CdSbS2Cl (Pnma): theory against experiment

Volume: calculated: r2SCAN+rVV10 23.27 Å³/atom; PET-OMat-S+D3(BJ) (machine-learned potential) 23.03 Å³/atom; HSE06 24.15 Å³/atom; LDA 22.3 Å³/atom; HSE06+D3 22.42 Å³/atom; PBE 24.44 Å³/atom; r2SCAN 23.92 Å³/atom; PET-OMat-S (machine-learned potential) 24.68 Å³/atom | measured: 23.80 Å³/atom (293 K, diffraction)